Cd2SeSO8 (Pm, #6) (under biaxial strain of +1% in the (001) plane) was studied in DFT (PBE), where its lattice constant a equals 5.042 Å, its lattice constant b equals 6.677 Å, its lattice constant c equals 4.966 Å, its density equals 4.611 g/cm³, its mean distance to the nearest neighbour equals 1.703 Å and its shortest distance from O to its first shell of neighbours equals 1.474 Å.
Within PET-OMat-S (machine-learned potential), Ti2NbPt (Fm-3m, #225) is found to have a lowest optical phonon at the zone centre (negative if imaginary) of 163.1 cm⁻¹.
Within MEAM (force field), Mn2CoFe (P4/mmm, #123) is found to have a bulk modulus of 166 GPa.
Within DFT (PBE), Fe2PtNi5 (P4/mmm, #123) (uniaxial strain ε = +1% along [001]) is found to have a density of states within about 0.2 eV of the Fermi level of 0.741 states/eV per atom, a spin polarisation near the Fermi level of -59.80 % and a largest spin moment on one atom of 3.027 μB.
Within revTPSS, Li9Ge4 (P63/mmc, #194) (uniaxial strain ε = +2.4% along [0001]) is found to have a density of states within about 0.4 eV of the Fermi level of 0.212 states/eV per atom.
Within DFT-LDA, ordered Hf0.5Zr0.5O2 (Pmmm, #47) is found to have an electron effective mass of 0.73 electron masses.
MgCd2ZnSe4 (Cm) was studied in PET-OMat-S (machine-learned potential), where its volume equals 27.5 Å³ per atom.
Within PET-OMAD-S (machine-learned potential), ordered Ge0.5Si0.5O2 (C2221, #20) (uniaxial strain ε = +2% along [001]) is found to have an energy relative to the unstrained cell of 0.661 meV/atom and a uniaxial stress, positive in tension of 0.754 GPa.
Within PET-MAD-S 1.6+D3(BJ) (machine-learned potential), ordered Bi2S1.5Te1.5 (R3m, #160) (+2% [1-100] uniaxial strain, lateral dimensions fixed) is found to have an energy relative to the unstrained cell of 2.821 meV/atom and a uniaxial stress, positive in tension of 1.479 GPa.
Ga6N5P (Cm) was studied in GFN1-xTB (tight binding), where its bulk modulus equals 86 GPa.
MoSeTe (P63mc, #186) was studied in PBE+D3(BJ), where its volume equals 21.8 Å³ per atom.
Ru2Rh (C2/c) (+1.2% uniaxial strain along [001]) was studied in DFT (PBEsol), where its density of states within about 0.2 eV of the Fermi level equals 0.875 states/eV per atom.
Within PBE0, cubic cesium tin triiodide is found to have a calculated smallest direct gap of 1.383 eV.
GeSi2O6 (C222) was studied in DFT (PBE) (remark: doubtful), where its hole mass (harmonic mean over directions) equals 2.834 m_e.
Within DFT (PBEsol), selenium(IV) oxide (SeO2) (P43212, #96) (remark: doubtful: the cell is unstable against strain in DFT) is found to have an elastic constant C11 of -345.2 GPa, an elastic constant C12 of 396.4 GPa, an elastic constant C13 of 14.16 GPa, an elastic constant C33 of 73.14 GPa and an elastic constant C44 of 21.74 GPa.
When BiSbSe2Te (alloy, R-3m) is measured, the band gap is 0.16 eV (300 K, onset of infrared transmittance). Within HSE06 hybrid DFT, BiSbSe2Te (R3m, #160) is found to have a calculated band gap of 0.69 eV.
Within PET-OMat-S (machine-learned potential), ordered Ga0.5In0.5Sb (P3m1, #156) is found to have a shear modulus (Hill average) of 20.90 GPa, a Young's modulus (Hill average) of 53.17 GPa, an elastic constant C11 of 68.31 GPa, an elastic constant C12 of 27.70 GPa, an elastic constant C13 of 19.07 GPa and an elastic constant C33 of 81.37 GPa.
MoPt (P4/mmm, #123) (lattice parameters set to CoPt values) was studied in r2SCAN meta-GGA (remark: without LO-TO splitting), where its highest zone-center phonon equals 257 cm⁻¹.
MoSn3S8 (R-3m, #166) (under biaxial strain of -1.2% in the (0001) plane) was studied in r2SCAN meta-GGA, where its density of states within about 0.4 eV of the Fermi level equals 0.449 states/eV per atom, its energy relative to the unstrained cell equals 1.939 meV/atom and its mean in-plane stress, positive in tension equals -1.110 GPa.
Zr2InC MAX phase (P63/mmc, #194) (under biaxial strain of +1% in the (0001) plane) was studied in r2SCAN meta-GGA, where its volume equals 18.7 Å³ per atom.
Pb2ZrTiO6 (P4mm) (-1% biaxial strain in the (001) plane) was studied in DFT (PBEsol), where its calculated band gap equals 1.70 eV.
Within DFT (PBEsol), TiCoCuAl (P4mm, #99) (+1% [100] uniaxial strain, lateral dimensions fixed) is found to have a calculated band gap of 0.00 eV.
Within DFT (PBE), Cd5SSe2Te2 (R3m, #160) (lattice parameters set to Hg5SSe2Te2 values) is found to have a mean distance to the nearest neighbour of 2.712 Å and a mean distance from the Cd site to its 4 nearest neighbours of 2.764 Å.
Within DFT-LDA, ordered W0.25Mo0.75Ru3 (Pmm2, #25) is found to have a density of states within about 0.4 eV of the Fermi level of 0.953 states/eV per atom.
Experimentally, unstrained SiC (2H, P63mc) has a band gap of 3.33 eV. silicon carbide (SiC) (P3m1, #156) (under biaxial strain of -1.5% in the (0001) plane) was studied in DFT (PBE), where its calculated band gap equals 1.67 eV.
Within DFT-LDA, HfCoNiSi2 (I-4m2) (+3% uniaxial strain along [001]) is found to have a density of states within about 0.2 eV of the Fermi level of 0.751 states/eV per atom and a largest spin moment on one atom of 0.000 μB.
Within PBE+U, Rb2CuVO4 (Cmc21, #36) is found to have a magnetic moment of 0.00 μB per atom.
ScCo4Al8 (I4/mmm, #139) (+1.6% biaxial strain in (110), no Poisson relaxation) was studied in DFT (PBEsol), where its mean distance to the nearest neighbour equals 2.523 Å, its shortest distance from Sc to its first shell of neighbours equals 2.811 Å and its longest distance from Sc to its first shell of neighbours equals 3.266 Å.
Within PBE0@PBE, a 2D sheet of Bi3SbS6 (remark: doubtful) is found to have an electron affinity of 4.77 eV.
hP12-tungsten diboride (under biaxial strain of -2.4% in the (10-10) plane) was studied in rev-vdW-DF2, where its density of states within about 0.4 eV of the Fermi level equals 0.254 states/eV per atom.
Experimentally, CoPt (P4/mmm) at ambient pressure has a density of 15.5 g/cm³ (permanent magnet grade). Within DFT (PBEsol), Bh CoPt (P-6m2) (at 4 GPa) is found to have a lattice constant a of 2.667 Å, a lattice constant c of 4.180 Å, a density of 16.38 g/cm³, a mean distance to the nearest neighbour of 2.596 Å, a shortest distance from Co to its first shell of neighbours of 2.596 Å and a longest distance from Co to its first shell of neighbours of 2.667 Å.
Within r2SCAN meta-GGA, Ge3S2Se (P-3m1, #164) is found to have a bulk modulus of 66 GPa.